compound, symmetry, case, theory, remark, incompressibility [GPa], expt.
rock-salt NaBr, Fm-3m, -, LDA, -, 27, bulk modulus = 20 GPa (NaCl type)
monoclinic In2Cu3Sn2, "C2/m, No. 12", -, PET-OMat-S (machine-learned potential), doubtful, 64, -
monoclinic GeSSe, "C2, No. 5", -, PET-OMAD-S (machine-learned potential), -, 51, -
trigonal GaAl2As3, "P3m1, No. 156", -, PET-MAD-S 1.6 (machine-learned potential), -, 67, -
monoclinic ordered IrGe0.25Si0.75, "Pm, No. 6", -, PET-OMat-S (machine-learned potential), -, 198, -
rhombohedral ordered Mg0.5Cd0.25Zn0.25S, "R-3m, No. 166", -, GGA-PBEsol, -, 84, -
cinnabar-type CdTe, -, keeping the HgTe lattice, r²SCAN, -, 37, unstrained CdTe (F-43m): bulk modulus = 43.7 GPa
Zn2In2O5, P63/mmc, -, SevenNet-0 (machine-learned potential), -, 137, -
hexagonal Mg3SeTe2, "P63mc, No. 186", -, SevenNet-l3i5 (machine-learned potential), -, 35, -
hexagonal GaP, "P63/mmc, No. 194", -, rVV10, -, 40, GaP (F-43m): bulk modulus = 88.7 GPa
monoclinic Mg2CdCaS4, "Cm, No. 8", -, GGA-PBEsol, -, 52, -
orthorhombic ordered AgScTe0.5Se1.5, "Fmm2, No. 42", -, GGA-PBEsol, -, 52, -